Q: What does PBE give for AgSrAsS3 [Cc]?
A: The crystal density is 4.091 g/cc, the ⟨d<sub>NN</sub>⟩ is 2.443 Å, the lattice constant a is 6.818 Å, the cell length b is 12.46 Å, the length of lattice vector c is 7.547 Å and the conventional-cell β is 111.9 deg.

Task: estimate the PBE result for Li<sub>3</sub>As [#194].
Answer: crystal density 2.474 g/cc, ⟨d<sub>NN</sub>⟩ 2.548 Å, lattice constant a 4.364 Å, length of lattice vector c 7.790 Å and avg. NN distance at the As site (11 neighbors) 2.705 Å
As measured, it has a density of 2.42 g/cm³ (hexagonal, calculated from crystal structure) and a = 4.39, c = 7.81 Å (Na3As type).

Q: What does LDA give for Cd3Al2SiO8 [Cm]?
A: The crystal density is 5.926 g/cc, the ⟨d<sub>NN</sub>⟩ is 1.894 Å, the lattice constant a is 17.73 Å, the cell length b is 3.065 Å, the length of lattice vector c is 5.708 Å and the conventional-cell β is 98.45 deg.

Task: estimate the PBE result for PbAu<sub>2</sub>GeSe<sub>4</sub> [#82].
Answer: crystal density 7.070 g/cc, ⟨d<sub>NN</sub>⟩ 2.564 Å, lattice constant a 6.042 Å, length of lattice vector c 12.73 Å and avg. NN distance at the Au site (4 neighbors) 2.645 Å

Task: estimate the r2SCAN result for AlIn<sub>7</sub>P<sub>8</sub> [#111].
Answer: crystal density 4.481 g/cc, ⟨d<sub>NN</sub>⟩ 2.499 Å, lattice constant a 5.847 Å, length of lattice vector c 11.69 Å and mean first-shell distance at the P site 2.517 Å

Task: estimate the PBEsol result for LaFeAl2O6 [Fm-3m] (remark: not the ground state).
Answer: crystal density 5.640 g/cc, ⟨d<sub>NN</sub>⟩ 2.004 Å, lattice constant a 7.404 Å and avg. NN distance at the Fe site (12 neighbors) 2.618 Å

Q: What does PBE give for In2GeSnO7 [Cm]?
A: The crystal density is 5.602 g/cc, the ⟨d<sub>NN</sub>⟩ is 1.909 Å, the cell length b is 9.115 Å, the length of lattice vector c is 5.267 Å, the conventional-cell β is 101.2 deg and the avg. NN distance at the Sn site (4 neighbors) is 1.991 Å.

Task: estimate the PBE result for BaSbCl [#9].
Answer: crystal density 4.280 g/cc and conventional-cell β 118.6 deg

Task: estimate the PBEsol result for PrCrSe3 [Pm-3m].
Answer: crystal density 6.454 g/cc, ⟨d<sub>NN</sub>⟩ 2.599 Å, lattice constant a 4.800 Å and avg. NN distance at the Se site (2 neighbors) 2.400 Å

Task: estimate the PBE+D3(BJ) result for NbTi<sub>2</sub>WS<sub>8</sub> [#187].
Answer: crystal density 4.802 g/cc, ⟨d<sub>NN</sub>⟩ 2.429 Å, lattice constant a 3.261 Å, length of lattice vector c 23.62 Å and avg. NN distance at the Nb site (6 neighbors) 2.456 Å

Task: estimate the PBEsol result for ZrSc<sub>2</sub>SrO<sub>6</sub> [#155].
Answer: crystal density 4.831 g/cc, ⟨d<sub>NN</sub>⟩ 2.043 Å, lattice constant a 5.626 Å, length of lattice vector c 13.72 Å and avg. NN distance at the Zr site (3 neighbors) 1.998 Å

Q: What does PBEsol give for NaLa2TaO6 [P21/c]?
A: The crystal density is 6.996 g/cc, the ⟨d<sub>NN</sub>⟩ is 2.096 Å, the lattice constant a is 5.658 Å, the cell length b is 5.961 Å, the length of lattice vector c is 9.822 Å and the conventional-cell β is 124.1 deg.

Task: estimate the LDA result for Hg<sub>2</sub>GeSe<sub>4</sub> [#39].
Answer: crystal density 7.424 g/cc, ⟨d<sub>NN</sub>⟩ 2.472 Å, lattice constant a 7.933 Å, cell length b 7.883 Å and length of lattice vector c 11.30 Å
Experiment gives Hg2GeSe4 (low-temperature tetragonal, I-4) a density of 7.231 g/cm³ (calculated from lattice parameters, X-ray).

Task: estimate the PBE result for PdCo<sub>3</sub> [#187].
Answer: crystal density 9.666 g/cc, ⟨d<sub>NN</sub>⟩ 2.493 Å, lattice constant a 2.606 Å, length of lattice vector c 8.273 Å and avg. NN distance at the Pd site (12 neighbors) 2.634 Å

Q: What does PBEsol give for Sn<sub>4</sub>SSe<sub>3</sub> [#47]?
A: The crystal density is 6.010 g/cc, the ⟨d<sub>NN</sub>⟩ is 2.930 Å, the lattice constant a is 4.170 Å, the cell length b is 5.906 Å, the length of lattice vector c is 8.344 Å and the avg. NN distance at the Sn site (6 neighbors) is 2.951 Å.

Task: estimate the PBEsol result for PtMnSb [#131].
Answer: crystal density 10.38 g/cc and ⟨d<sub>NN</sub>⟩ 2.687 Å
In the lab, PtMnSb (C1b, F-43m) shows a density of 10.38 g/cm³ (slowly cooled from 850 C, ordered).

Task: estimate the r2SCAN result for TaNbSe5 [Pmm2].
Answer: crystal density 4.736 g/cc, ⟨d<sub>NN</sub>⟩ 2.385 Å, lattice constant a 4.754 Å, cell length b 15.27 Å, length of lattice vector c 6.461 Å and mean first-shell distance at the Se site 2.639 Å

Task: estimate the PBEsol result for FeW<sub>3</sub> [#166].
Answer: crystal density 17.14 g/cc, ⟨d<sub>NN</sub>⟩ 2.669 Å, lattice constant a 8.739 Å, length of lattice vector c 2.669 Å and avg. NN distance at the Fe site (8 neighbors) 2.674 Å

Task: estimate the PBE result for CdPbSeTe [Pmm2].
Answer: crystal density 5.679 g/cc, ⟨d<sub>NN</sub>⟩ 2.828 Å, lattice constant a 4.571 Å, cell length b 4.917 Å, length of lattice vector c 6.846 Å and avg. NN distance at the Pb site (4 neighbors) 3.063 Å

Q: What does PBE give for In<sub>2</sub>BAs<sub>3</sub> [#156] (remark: doubtful)?
A: The crystal density is 5.299 g/cc.

Q: What does r2SCAN+D3(BJ) give for RuS2 [Pnnm]?
A: The crystal density is 6.024 g/cc, the ⟨d<sub>NN</sub>⟩ is 2.257 Å, the lattice constant a is 4.541 Å, the cell length b is 5.626 Å, the length of lattice vector c is 3.564 Å and the d<sub>min</sub>(Ru–any atom) is 2.329 Å.
In experiments on RuS2 (pyrite, Pa-3), the density is 6.248 g/cm³ (298 K, X-ray diffraction).

Q: What does rev-vdW-DF2 give for FeSe [P4/nmm] (remark: not the ground state; doubtful)?
A: The crystal density is 6.170 g/cc, the ⟨d<sub>NN</sub>⟩ is 2.300 Å, the lattice constant a is 3.642 Å, the length of lattice vector c is 5.470 Å and the avg. NN distance at the Se site (4 neighbors) is 2.300 Å.
Experimentally, FeSe (P4/nmm) has a density of 6.78 g/cm³ and a = 3.772 Å (tetragonal, PbFCl-like, powder, 300 K, X-ray PDF refinement).

Q: What does PBE give for B<sub>3</sub>PAsSb [#156]?
A: The crystal density is 4.907 g/cc, the ⟨d<sub>NN</sub>⟩ is 2.050 Å, the lattice constant a is 3.460 Å, the length of lattice vector c is 8.490 Å and the avg. NN distance at the B site (4 neighbors) is 2.122 Å.

Task: estimate the PBE result for AuScSe2 [I41/amd].
Answer: crystal density 7.295 g/cc, ⟨d<sub>NN</sub>⟩ 2.728 Å, lattice constant a 5.413 Å, length of lattice vector c 12.43 Å and avg. NN distance at the Au site (4 neighbors) 2.728 Å

Task: estimate the PBEsol result for Pb2TeS [P-4m2].
Answer: crystal density 5.978 g/cc, ⟨d<sub>NN</sub>⟩ 2.896 Å, lattice constant a 4.922 Å, length of lattice vector c 6.582 Å and avg. NN distance at the Pb site (4 neighbors) 2.968 Å

Task: estimate the PBE result for PtRh3CuAl3 [P4mm].
Answer: crystal density 9.877 g/cc, ⟨d<sub>NN</sub>⟩ 2.577 Å, lattice constant a 3.014 Å, length of lattice vector c 12.00 Å and avg. NN distance at the Rh site (14 neighbors) 2.775 Å

Q: What does PBE give for Sr<sub>2</sub>SbTaO<sub>6</sub> [#87]?
A: The crystal density is 6.477 g/cc, the ⟨d<sub>NN</sub>⟩ is 2.153 Å, the lattice constant a is 5.875 Å, the length of lattice vector c is 8.527 Å and the avg. NN distance at the Sr site (4 neighbors) is 2.616 Å.

Task: estimate the PBE result for Co3Ir [Pmm2].
Answer: crystal density 12.82 g/cc, ⟨d<sub>NN</sub>⟩ 2.528 Å, lattice constant a 2.610 Å, cell length b 4.130 Å, length of lattice vector c 4.432 Å and avg. NN distance at the Co site (12 neighbors) 2.564 Å

Q: What does PBE give for Zr<sub>2</sub>HfGeO<sub>8</sub> [#10]?
A: The crystal density is 6.382 g/cc, the ⟨d<sub>NN</sub>⟩ is 2.021 Å, the lattice constant a is 4.784 Å, the cell length b is 3.188 Å, the length of lattice vector c is 9.581 Å and the conventional-cell β is 91.03 deg.

Task: estimate the PBEsol result for rock salt HfC [#225].
Answer: crystal density 12.92 g/cc, ⟨d<sub>NN</sub>⟩ 2.305 Å, lattice constant a 4.609 Å and avg. NN distance at the Hf site (6 neighbors) 2.305 Å
In the lab, HfC (Fm-3m) shows a density of 12.67 g/cm³ (rock salt, theoretical density) and a = 4.64 Å.

Q: What does PBE give for Ti<sub>2</sub>PbBaO<sub>6</sub> [#99]?
A: The crystal density is 6.241 g/cc, the ⟨d<sub>NN</sub>⟩ is 2.024 Å, the lattice constant a is 5.498 Å and the avg. NN distance at the Ba site (4 neighbors) is 2.769 Å.

Q: What does PBE give for WVO<sub>5</sub> [#31]?
A: The crystal density is 5.666 g/cc, the ⟨d<sub>NN</sub>⟩ is 1.797 Å, the lattice constant a is 3.819 Å, the cell length b is 3.944 Å, the length of lattice vector c is 12.25 Å and the avg. NN distance at the V site (5 neighbors) is 1.921 Å.